DFT results

| Crystal | Space group | System | Functional | Volume [Å³/atom] | measured |
|---|---|---|---|---|---|
| tetragonal LaTiO₂Se | P4/mmm | - | LDA | 15.6 | - |
| scheelite-type yttrium chromate(V) | - | -1% (001) biaxial strain | PET-OMat-S (machine-learned potential) | 11.9 | unstrained YCrO4 (I41/amd): volume 13.17 Å³/atom (diffraction) |
| trigonal Se | P3121 | - | MACE-MPA-0+D3(BJ) (machine-learned potential) | 28.7 | volume 27.26 Å³/atom (diffraction) |
| Ti2Sn3O10 | Cmmm | - | MACE-MPA-0 (machine-learned potential) | 11.8 | - |
| rhombohedral TaNb₃Co₈ | R3m | +1.6% [0001] uniaxial strain | SevenNet-l3i5 (machine-learned potential) | 12.8 | - |
| cubic perovskite SrNbO3 | Pm-3m | +0.5% biaxial strain in the (001) plane | PET-MAD-S 1.6 (machine-learned potential) | 13.3 | unstrained SrNbO3 (Pnma): volume 13.07 Å³/atom (diffraction) |
| tetragonal Ca₂TiSnO₆ | I4/m | - | rigid-ion Morse (force field) | 11.9 | - |
| WMo | Cmme | -1.6% biaxial strain in the (001) plane | SevenNet-0 (machine-learned potential) | 16.0 | - |